Simulation summary

We ran PBE+D3(BJ) on the (11-20) surface of Zn3S2Se (P3m1) (7.7 Å film) and found that its ionization energy is 5.89 eV.
When the (100) facet of ordered Mg0.25Zn0.75S (Pmn21) (5.7 Å film) is calculated with PBE+D3(BJ), the ionization energy is 6.02 eV.
We ran rev-vdW-DF2 on a nanosheet of ordered W0.5Mo0.5Se2 (Pmmn) (1 layer) and found that its electron affinity χ is 3.93 eV.
When InGaAl6As8 (P1) is calculated with PBEsol, the computed E_gap is 1.20 eV.
We ran PBEsol on nitrogen on the oxygen site (NO) (next to 1 Cu) in Ag3Cu5O4 (Pm) (12.5% N) and found that its computed maximum gap around the Fermi energy is 0.229 eV and its computed energy gap between occupied and unoccupied states is 0.000 eV.
We ran r2SCAN on the (11-20) facet of AgCuAl3 (P3m1) (8.4 Å film) and found that its average distance from each atom to its closest neighbor is 2.523 Å, its extent of the slab's atomic coordinates along the surface normal is 6.692 Å and its closest atom–atom distance is 2.443 Å.
When Sr4Al2TaNbO12 (I4/mmm) is calculated with PBEsol (remark: doubtful), the directionally averaged hole effective mass (harmonic mean) is 1.339 m₀.
We ran HSE06@PBE on the (100) surface of CdZn4SSe4 (Imm2) (6.1 Å film) and found that its electron affinity χ is 3.71 eV.
When a nanosheet of 2H-SnS2 (4 layers) is calculated with r2SCAN+rVV10, the directionally averaged hole effective mass (harmonic mean) is 2.394 m₀.
We ran WC on the (0001) surface of corundum-type In2O3 (R-3c) (9.7 Å film) and found that its electron affinity χ is 5.13 eV. Experimentally, In2O3 (Ia-3) has an electron affinity of 4.5 eV.
We ran PBE+D3 on the (100) facet of CsPbBr3 (I4/mcm) (16.2 Å film) and found that its ionization energy is 5.67 eV. Experimentally, CsPbBr3 (Pnma) has an ionisation energy of 5.8 eV (film).
We ran r2SCAN on a neutral selenium monovacancy (VSe) in ordered ZnSe0.5S0.5 (P-4m2) (32-atom cell) and found that its computed maximum gap around the Fermi energy is 2.263 eV and its computed energy gap between occupied and unoccupied states is 2.263 eV.
When a neutral vanadium monovacancy (v_V) in MoVS2Te2 (P3m1) (24-atom cell, from the pure elements) is calculated with PBE+D3(BJ), the E_form is 2.86 eV.
We ran PET-OMat-S+D3(BJ) (machine-learned potential) on Nb substituting for Ti (site 2 of 3) in TiSiC2 (P3m1) (1 in 12) and found that its ΔE_sub is 0.59 eV.
We ran PBEsol on the (100) facet of FeCoNi (I4mm) (4.9 Å film) and found that its average DOS within approximately ±0.2 eV of the Fermi level is 1.211 states/eV per atom, its spin polarization P close to the Fermi level is -68.47 % and its maximum local spin moment is 2.767 μ_B.
When MnFe2Co2 (C2/m) is calculated with PET-OMat-S (machine-learned potential), the minimum optical phonon frequency ω_min at the Γ point (imaginary modes negative) is 198.3 cm-1.
When vacancy-ordered double perovskite Rb2HfCl6 (Fm-3m) is calculated with r2SCAN+D3(BJ)-ATM (remark: doubtful: it includes the strain energy of another functional's geometry), the heat of formation is -2.34 eV atom⁻¹.
When C49 HfSi2 (Cmcm) is calculated with PBE, the average DOS within approximately ±0.4 eV of the Fermi level is 0.241 states/eV per atom.
We ran PBEsol on the (110) surface of RuIrNiCu (Pmm2) (4.4 Å film) and found that its computed E_gap is 0.00 eV.
When Pt2Co3Ni3 (C2/m) is calculated with optB86b-vdW (remark: doubtful: it includes the strain energy of another functional's geometry), the heat of formation is -0.01 eV atom⁻¹.
We ran PBE+D3(BJ) on a nanosheet of rhombohedral WS2 (5 layers) (remark: doubtful) and found that its electron affinity χ is 3.90 eV.
We ran AM05 on the (100) facet of RuVO4 (Cmmm) (13.0 Å film) and found that its average DOS within approximately ±0.2 eV of the Fermi level is 0.565 states/eV per atom.
When neutral antisite aluminum on the gallium sublattice (AlGa) in ordered Nb3Al0.5Ga0.5 (Pm-3) (32-atom cell) is calculated with PBEsol, the average DOS within approximately ±0.4 eV of the Fermi level is 1.238 states/eV per atom.
When a neutral aluminum monovacancy (VAl) in GaAlO3 (R-3) (40-atom cell) is calculated with PBE, the cell spin magnetic moment is 3 μ_B and the maximum local spin moment is 0.388 μ_B.
When the (001) facet of NaCl-type CaSe (14.9 Å film) is calculated with PBE, the computed lowest direct bandgap is 2.185 eV. In the lab, bulk CaSe (Fm-3m) shows a smallest direct gap of 4.9 eV.
We ran Stillinger-Weber (force field) on CdZnSSe (P3m1) and found that its mean atomic volume is 23.8 A^3/atom.
We ran LDA on the (001) facet of ordered Ta0.6Nb0.4 (C2/m) (10.3 Å film) and found that its average DOS within approximately ±0.2 eV of the Fermi level is 1.223 states/eV per atom.
When cobalt on a lattice site (CoAg) in 3C-Ag (1 in 27) is calculated with PBE, the cell length a is 4.128 Å, the average distance from the dopant site to its 12 nearest neighbors is 2.880 Å and the relative change in volume per atom is -1.272 %.
When Al4P3N (P-43m) is calculated with PBEsol, the K0 is 104 GPa.
When the (110) facet of marshite (CuI) (6.3 Å film) is calculated with optB88-vdW, the γ_surf is 0.26 J/m^2.
When Ag2CuSn (Pmn21) is calculated with PET-OMat-S (machine-learned potential), the mean atomic volume is 17.8 A^3/atom.
We ran r2SCAN on a neutral Ta vacancy (site 1 of 3) in Ta3Al5 (P4/mmm) (32-atom cell) and found that its mean outward relaxation of the nearest neighbours around the defect is -0.017 Å and its maximum host-atom displacement is 0.073 Å.